formula; symmetry; measured; method; volume per atom [Å³/atom]
Cs3AuO; P6_3/mmc, no. 194; volume 37.49 Å³/atom (diffraction); DFT-PBEsol; 35.9